DFT results

| crystal | space group | case | functional | result | expt. |
|---|---|---|---|---|---|
| GdHf2N3 (10-12) | #164 | - | r2SCAN | surface energy 1.51 J/m2 | - |
| FeNiSb4 | P2/m | (001) surface | r2SCAN | surface energy 0.89 J/m2 | - |
| CaAu11Al | C2/m | - | r2SCAN | density 15.22 g/cm³; energy above competing phases 15 meV/atom; cohesive energy 3.61 eV/atom; states at Fermi level 0.27 per eV per atom | - |
| MgZr4N5 | I4/m | (001) surface | the study of adsorption in BEEF-vdW (on RPBE's structures) | spread of the adsorption energy of O over BEEF-vdW's ensemble 0.43 eV | - |
| ScTi3N4 (010) | #65 | - | r2SCAN | surface energy 1.45 J/m2 | - |
| Sc6NpO12 | #148 | - | r2SCAN | bulk modulus 170 GPa | - |
| Mn15Ni16Sn | Fm-3m | - | r2SCAN | shear modulus 41 GPa; Young's modulus 112 GPa | - |
| CaPdPb | Pnma | (210) surface | r²SCAN+rVV10 | work function 3.54 eV | - |
| LaRu2GeN | Cmcm | - | r2SCAN | formation energy -0.71 eV/atom | - |
| Ta3MnFe8 (02-21) | #160 | - | r2SCAN | surface energy 2.85 J/m2 | - |
| MgVSi2O6 | #15 | - | r2SCAN | volume 10.3 Å³/atom | - |
| Cu2MgSiS4 | #31 | sodium in an interstitial position (Na_i) | the study of a defect (r²SCAN, against HSE06's band edges) | defect's formation energy in mid-gap, under the growth that favours it 2.24 eV; interstitial's formation energy in mid-gap, from its element 0.38 eV | - |
| Ca3GeN3 | #148 | - | r²SCAN+rVV10 | density 3.49 g/cm³; energy above competing phases 2 meV/atom; cohesive energy 4.63 eV/atom | - |
| NeRh34S30 | Pm-3m | no spin | r2SCAN | density 7.48 g/cm³; cohesive energy 4.72 eV/atom; states at Fermi level 0.394 per eV per atom | - |
| Rb2Cr2O7 | #2 | - | r2SCAN | volume 17.8 Å³/atom | volume 17.71 Å³/atom (293 K, diffraction) |
| Zr16PdAs15 | Im-3m | - | r2SCAN | calculated band gap 0.00 eV | - |